[DFT (r2SCAN)] In2B2AsBi3 in C2: mean distance between the indium site and the 4 closest atoms = 2.846 Å
[DFT (r2SCAN)] V3Nb3Pt2 in R32, on the lattice of Ta3Nb3Pt2: average nearest-neighbor distance ⟨dNN⟩ = 2.651 Å, mean distance between the vanadium site and the 14 closest atoms = 2.994 Å
[DFT (r2SCAN)] ZnBeSe2 in No. 156, -3% uniaxial strain along [0001]: average lateral strain = 0.678 %
[DFT (PBEsol)] β-elemental tin: average volume per atom = 26.9 Å3/atom; vs lab value: volume = 27.06 Å³/atom (298 K, diffraction)
[DFT (r2SCAN)] HfPdAgCd in F-43m: theoretical density = 11.68 g cm⁻³, average nearest-neighbor distance ⟨dNN⟩ = 2.857 Å, a = 6.598 Å, mean distance between the cadmium site and the 8 closest atoms = 2.857 Å
[DFT (r2SCAN)] LaKTe2 in No. 160 (remark: without LO-TO splitting): highest-frequency Γ mode without LO–TO splitting = 152 1/cm
[MACE-MPA-0 (machine-learned potential)] Al2PSb in Pmc21, +2.4% uniaxial strain along [001]: average volume per atom = 25.1 Å3/atom
[hybrid DFT (HSE06)] strontium magnesium molybdenum oxide in No. 2: average volume per atom = 12.3 Å3/atom; vs lab value: volume = 12.29 Å³/atom (diffraction)